Computed values

Crystal & Space group & System & Theory & Remark & Result & experiment \\
\hline
Cu2HgSnS2Te2 & Fmm2 & Cd substituting for Hg, 1 in 4 & r2SCAN+SOC & - & density of states within about 0.4 eV of the Fermi level 0.134 states/eV per atom & - \\
rhombohedral ScMoO2 & #166 & (11-20)-oriented surface, t_film = 7.6 Å & vdW-DF-cx & - & computed band gap 0.0 eV & - \\
hexagonal Al3As2Sb & #186 & (10-10)-oriented surface, t_film = 3.6 Å & HSE06 & - & ionization energy 5.5 eV & - \\
Rb4GaI5 & I4 & - & MS-PBEl & - & computed band gap 3.6 eV & - \\
rhombohedral InBiSe2 & #166 & (10-10)-oriented surface, t_film = 11.0 Å & HISS+SOC & - & computed band gap 0.2 eV & - \\
CsSrCl3 & P4/mbm & (100) surface, 11.6 Å film & MS1 & - & surface energy 0.2 J/m2 & - \\
SrCa2Zn2 & I4/mmm & (100) surface, 9.8 Å film & LDA & - & density of states within about 0.2 eV of the Fermi level 0.897 states/eV per atom & - \\
rhombohedral MgTi2C & #166 & (11-20)-oriented surface, t_film = 9.2 Å & AM05 & doubtful: it includes the strain energy of another functional's geometry & surface energy 2.4 J/m2 & - \\
monoclinic Bi2Sb2Se3Te3 & #10 & ultrathin sheet, N = 2 layers & HSE06+D3 & - & computed smallest direct gap 0.649 eV & - \\
cubic MgCe & #221 & (110)-oriented surface, t_film = 8.0 Å & PBEsol+SOC & - & surface energy 1.0 J/m2 & - \\
trigonal HgAsP & #156 & Bi_P defect, substituted fraction x = 1/9 & BEEF-vdW & - & computed gap between filled and empty levels 0.000 eV & - \\
tetragonal Sc3TiIr4 & #123 & - & PBEsol & - & density of states within about 0.4 eV of the Fermi level 0.521 states/eV per atom & - \\
monoclinic Ta5Co & #12 & (100)-oriented surface, t_film = 9.6 Å & EAM (force field) & - & surface energy 2.5 J/m2 & - \\
monoclinic Fe3Al4 & #12 & Au_Fe defect (next to 8 Al and 4 Fe), Au doping level: 11.1% & LDA & - & density of states within about 0.4 eV of the Fermi level 0.701 states/eV per atom; spin polarisation near the Fermi level -28.50 %; net spin moment of the cell 11.39 μB; largest spin moment on one atom 1.613 μB & - \\
TiMo2 & P-3m1 & - & r2SCAN+rVV10+SOC & - & density of states within about 0.2 eV of the Fermi level 1.001 states/eV per atom; mean Fermi velocity 4.033 10⁵ m/s & - \\
trigonal Nb6SnS8 & #147 & O_S defect (6-fold site), substituted fraction x = 1/16 & PBEsol & - & substitution energy -0.6 eV & - \\
trigonal YSc2S3 & #164 & (11-20)-oriented surface, t_film = 5.6 Å & r²SCAN & - & work function 2.6 eV & - \\
Cd4HgSeTe4 & Cm & (010) surface, 4.5 Å film & TM & - & electron affinity 3.5 eV & - \\
monoclinic MgCu2SiSSe3 & #8 & (010)-oriented surface, t_film = 4.0 Å & r²SCAN & - & ionization energy 5.7 eV & - \\
tiemannite (mercury selenide) & - & Ca_Hg defect, substituted fraction x = 1/16 & LDA & - & computed gap between filled and empty levels 0.000 eV & - \\
MoIr3 & P63/mmc & Sb substituting for Mo, 1 in 6 & LDA & - & density of states within about 0.4 eV of the Fermi level 0.607 states/eV per atom & - \\
CaMg2N2 & P-3m1 & - & HSE03 & - & computed widest gap near the Fermi level 3.051 eV; computed gap between filled and empty levels 3.051 eV & band gap = 3.2 eV (trigonal P-3m1, powder, 300 K, diffuse reflectance) \\
monoclinic Ta3Nb2Se4 & #8 & - & PBEsol & - & density of states within about 0.4 eV of the Fermi level 0.516 states/eV per atom; energy of mixing from Nb5Se4 and Ta5Se4 in the I4/m structure 12.14 meV/atom & - \\
rhombohedral Hf2Mo3Cr & #166 & v_Mo^× defect, calculated in a cell of 24 atoms & r²SCAN & - & density of states within about 0.4 eV of the Fermi level 0.813 states/eV per atom & - \\
tetragonal ytterbium nickel borocarbide (YbNi2B2C) & #139 & - & OFR2 & - & density of states within about 0.4 eV of the Fermi level 0.232 states/eV per atom & - \\
tetragonal Ti4RuPd & #123 & (101)-oriented surface, t_film = 11.7 Å & WC & doubtful: it includes the strain energy of another functional's geometry & surface energy 2.6 J/m2 & - \\
tetragonal Cs2TeCl4Br2 & #139 & - & HSE06 & - & computed smallest direct gap 3.372 eV; hole mass (harmonic mean over directions) 1.577 m_e & - \\
trigonal LaIrSn & #157 & - & r2SCAN+SOC & - & density of states within about 0.4 eV of the Fermi level 0.544 states/eV per atom & - \\
rhombohedral FePt2Au & #166 & (11-20)-oriented surface, t_film = 6.9 Å & EAM (force field) & - & surface energy 2.1 J/m2 & - \\
orthorhombic Ba2WO5 & #62 & Ce_Ba defect (site 1 of 2), substituted fraction x = 1/8 & PBEsol & - & lattice constant a 7.361 Å; lattice constant b 5.690 Å; lattice constant c 11.21 Å; mean distance from the doped site to its 10 nearest neighbours 2.703 Å; change in volume per atom -1.974 % & - \\
La2Mn2CGe2 & C2/m & - & r²SCAN & without LO-TO splitting & highest zone-center phonon frequency 769 cm-1 & - \\
rhombohedral MnHfF6 & #148 & Nb_Hf defect, substituted fraction x = 1/4 & DD-r2SCANH & - & computed gap between filled and empty levels 5.879 eV; net spin moment of the cell 21 μB; largest spin moment on one atom 4.533 μB & - \\